Calculated properties

cubic Pt4SrBa in F-43m, cubic was studied in r²SCAN, where its EFG tensor eigenvalue V_zz for Pt equals -27.3 ×10²¹ V/m² and its EFG asymmetry parameter η at the Pt site equals 0.00.

Within r²SCAN, monoclinic KVO2(SeO4)·3H2O in P21, monoclinic is found to have a per-axis rms displacement of K atoms from equilibrium at 298 K of 0.157 Å, a per-axis rms displacement of V atoms from equilibrium at 298 K of 0.105 Å, a per-axis rms displacement of H atoms from equilibrium at 298 K of 0.189 Å, a per-axis rms displacement of Se atoms from equilibrium at 298 K of 0.100 Å and a per-axis rms displacement of O atoms from equilibrium at 298 K of 0.139 Å.

Within r²SCAN, orthorhombic IrAgLi2F8 in Cmmm, orthorhombic is found to have an EFG asymmetry parameter η at the Li site of 0.02 and an EFG asymmetry parameter η at the Ag site of 0.26.

Cr2PaMoO8 in C2 was studied in r²SCAN+U, where its unsigned on-site spin magnetic moment (Cr, w/ SOC) equals 2.39 μB, its unsigned on-site spin magnetic moment (Mo, w/ SOC) equals 0.69 μB and its net spin moment μ_S from a spin-orbit calculation equals 6.99 μB per formula unit.

Within r²SCAN+rVV10, the 197Au Mössbauer effect in orthorhombic AuK2As in Cmcm, orthorhombic is found to have an electric quadrupole splitting at the gold nucleus of -5.36 mm/s, an EFG tensor eigenvalue V_zz for Au of -50.3 ×10²¹ V/m² and an EFG asymmetry parameter η at the Au site of 0.18.

monoclinic ZnIrSr6 in C2/m, monoclinic was studied in r²SCAN+rVV10, where its EFG tensor eigenvalue V_zz for Ir equals 1.59 ×10²¹ V/m², its EFG asymmetry parameter η at the Ir site equals 0.64, its Ir quadrupolar coupling constant C_Q (absolute value) equals 31.4 MHz and its highest-frequency Ir NQR line equals 16.7 MHz.

rhombohedral IrSrO3 in R-3c, rhombohedral was studied in r²SCAN, where its unsigned on-site spin magnetic moment (Ir, w/ SOC) equals 0.26 μB.

Pd3Pt2Ag in P4/mmm was studied in r²SCAN, where its EFG tensor eigenvalue V_zz for Pt equals -1.79 ×10²¹ V/m² and its EFG asymmetry parameter η at the Pt site equals 0.00.

bytízite (Cu3SbSe3) (on the r2SCAN structure) was studied in G0W0 from PBE, where its theoretical bandgap equals 1.29 eV. Measurements on Cu3SbSe3 (Pnma) find a band gap of 0.95 eV (powder, 295 K, optical absorption edge).

The 193Ir Mössbauer effect in orthorhombic Al2Pd2Ir in Cmmm, orthorhombic was studied in r²SCAN, where its electric quadrupole splitting at the iridium nucleus equals 1.33 mm/s, its EFG tensor eigenvalue V_zz for Ir equals 8.56 ×10²¹ V/m² and its EFG asymmetry parameter η at the Ir site equals 0.17.

cubic Cu3Mn in Pm-3m, cubic was studied in r²SCAN with spin–orbit coupling, where its MAE per unit volume equals -0.70 MJ/m³ and its anisotropy energy E_ani equals -0.22 meV per magnetic atom.

trigonal RhAgTlF6 in P312, trigonal was studied in r²SCAN, where its cell volume per atom equals 18.0 Å³ per atom.